Calculations on CsMnFeCl6 (space group No. 162) with r2SCAN meta-GGA (remark: doubtful: the run may have ended in a false, metastable or unconverged electronic or spin state) yield an E_form of -1.54 eV atom⁻¹.

Calculations on Mg2Al (space group C2/c) with SevenNet-l3i5 (machine-learned potential) yield a Voigt–Reuss–Hill shear modulus of 9.04 GPa, a Hill-averaged Young's modulus of 25.46 GPa, a Poisson's ratio (Hill) of 0.409, an isotropic aggregate VP of 5.342 km s⁻¹, a transverse sound velocity vt of the polycrystalline aggregate of 2.099 km s⁻¹ and a θD^el of 259.2 K.

Calculations on Fe14CoCd (space group No. 65) with PET-OMat-S (machine-learned potential) yield a wavenumber of the lowest-lying optical phonon at the Brillouin zone centre (negative if imaginary) of 80.26 cm-1.

With HSE06 hybrid DFT, we obtain for FeCuGe (space group No. 63) a near-Fermi-level density of states (DOS, window half-width ≈ 0.4 eV) of 0.260 states/eV per atom and a largest local magnetic moment (spin contribution) of 3.023 Bohr magnetons.

With GGA-PBEsol, we obtain for TaV3Pd4 (space group No. 2) a V/N of 14.4 Å³/atom.

With DD-RSH-CAM, we obtain for wolframite InTaO4 (space group P2/c) (+2% biaxial strain in the (010) plane) a computed direct band gap of 6.182 eV and a median energy of optical excitations of 10.66 eV.

With r2SCAN+rVV10, we obtain for VSnSe4 (space group No. 12) a near-Fermi-level density of states (DOS, window half-width ≈ 0.2 eV) of 0.560 states/eV per atom, a spin polarization near the Fermi level of 48.32 % and a largest local magnetic moment (spin contribution) of 1.411 Bohr magnetons.

With PET-OMat-S (machine-learned potential), we obtain for SnZn6S7 (space group No. 160) (remark: without LO-TO splitting) an ω_max(Γ) of 328 cm-1.

With GGA-PBEsol, we obtain for Cr2TaMoC4 (space group No. 8) a near-Fermi-level density of states (DOS, window half-width ≈ 0.4 eV) of 0.526 states/eV per atom and an E_rel (reference: Pmm2 ordering, 44% unlike pairs) of -2.940 meV atom⁻¹.

With LDA+U, we obtain for Mg2GdPd (space group No. 139) (remark: doubtful: it relaxed to a cell whose proportions differ from the given one's by over 8%) a V/N of 19.3 Å³/atom.

With HSEsol+SOC, we obtain for WIr2Co (space group No. 40) a computed E_gap of 0.00 eV.

Calculations on K4PtP2 (space group No. 166) with PET-OMat-S (machine-learned potential) yield a V/N of 34.6 Å³/atom.

With SevenNet-l3i5 (machine-learned potential), we obtain for FeNi5 (space group Cmmm) an E_form of -0.06 eV atom⁻¹.

With r2SCAN meta-GGA, we obtain for YZn2Ga (space group No. 63) an E_form of -0.52 eV atom⁻¹.

Calculations on YSc2AlC (space group No. 123) with HSE06 hybrid DFT yield an elastic constant C33 of 226.4 GPa, an elastic constant C44 of 75.24 GPa, a Poisson's ratio (Hill) of 0.169, an isotropic aggregate VP of 7.609 km s⁻¹, a transverse sound velocity vt of the polycrystalline aggregate of 4.802 km s⁻¹ and a θD^el of 580.9 K.

With DFT-LDA, we obtain for HfZr2PtTe8 (space group No. 10) a near-Fermi-level density of states (DOS, window half-width ≈ 0.4 eV) of 0.383 states/eV per atom.

With PET-MAD-S 1.6 (machine-learned potential), we obtain for Li2GeBr4 (space group I4/mmm) (remark: without LO-TO splitting) an ω_max(Γ) of 386 cm-1.

Calculations on Sb4O2S2TeSe (space group No. 2) (P-1 order with 100% unlike pairs) with rev-vdW-DF2 yield a computed E_gap of 0.51 eV.

Calculations on LaAg5S4 (space group No. 12) with HSE06 hybrid DFT (remark: doubtful: it includes the strain energy of another functional's geometry) yield an E_form of -0.68 eV atom⁻¹.

With rVV10, we obtain for C2H7N3Se2 (space group No. 2) (remark: doubtful: two programs disagree under rVV10) a mh* (harmonic average over directions) of 3.145 m_e.

Calculations on SrPd2AsP3 (space group No. 44) (+1.6% biaxial strain in the (010) plane) with HSE06 hybrid DFT yield a V/N of 20.6 Å³/atom.

With HSEsol, we obtain for UCu2Si2 (space group No. 139) a V/N of 15.7 Å³/atom. Experimentally, UCu2Si2 (I4/mmm) has a volume of 15.75 Å³/atom (diffraction).

Calculations on Sn3Ge5Te8 (space group No. 8) with PET-MAD-S 1.6 (machine-learned potential) yield a wavenumber of the lowest-lying optical phonon at the Brillouin zone centre (negative if imaginary) of 25.57 cm-1.

With PBEsol+SOC, we obtain for Y2ZnSi (space group No. 123) a computed E_gap of 0.00 eV.